First-principles data

We ran HSE06 on $\mathrm{V_{S}}^{0}$ (next to 1 Hg and 3 Zn) in CdHg$_2$ZnS$_4$ (R3m) (32-atom cell) and found that its calculated maximum bandgap in the neighbourhood of the Fermi energy is 1.564 eV and its calculated highest occupied to lowest unoccupied eigenvalue gap is 1.564 eV.
When $\mathrm{C_{Si}}$ (site 1 of 4) in SiO$_2$ (C2) (5% C) is calculated with DD-PBE0, the calculated maximum bandgap in the neighbourhood of the Fermi energy is 10.99 eV and the calculated highest occupied to lowest unoccupied eigenvalue gap is 10.99 eV. When undoped SiO2 (phase not stated) is measured, the band gap is 9.0 eV (indirect).
When $\mathrm{I_{Na}}^{0}$ in NaICl$_2$ (R-3m) (28-atom cell) is calculated with GW (G0W0 from r2SCAN), the calculated maximum bandgap in the neighbourhood of the Fermi energy is 1.788 eV.
When orthorhombic LiAlSe2 (Pna2_1, #33) is calculated with HSE06, the calculated maximum bandgap in the neighbourhood of the Fermi energy is 4.171 eV and the calculated highest occupied to lowest unoccupied eigenvalue gap is 4.171 eV. In experiments on it, the band gap is 3.6 eV (powder, optical band gap).
When $\mathrm{Cd_{Ga}}$ in zinc-blende GaN (F-43m) (1 in 16) is calculated with r2SCAN+rVV10, the calculated maximum bandgap in the neighbourhood of the Fermi energy is 1.891 eV and the calculated highest occupied to lowest unoccupied eigenvalue gap is 0.000 eV. In the lab, undoped GaN (zincblende, F-43m) shows a band gap of 3.3 eV (0 K, direct).
When $\mathrm{P_{As}}$ (next to 1 Al and 3 Ga) in GaAl$_5$As$_3$Sb$_3$ (P3m1) (1 in 12) is calculated with r2SCAN, the calculated maximum bandgap in the neighbourhood of the Fermi energy is 0.306 eV and the calculated highest occupied to lowest unoccupied eigenvalue gap is 0.306 eV.
We ran HSE06 on Ni substituting for Cu in AgCuHgGeS4 (I-4) (1 in 4) and found that its calculated maximum bandgap in the neighbourhood of the Fermi energy is 0.683 eV, its calculated highest occupied to lowest unoccupied eigenvalue gap is 0.683 eV, its total spin magnetic moment of the cell is 1 μ_B and its max. atomic spin moment m$_s$ is 0.920 μ_B.
We ran PBEsol on $\mathrm{In_{Tl}}$ in NaSr$_2$TlCl$_6$ (R3) (1 in 4) and found that its calculated maximum bandgap in the neighbourhood of the Fermi energy is 3.694 eV and its calculated highest occupied to lowest unoccupied eigenvalue gap is 3.694 eV.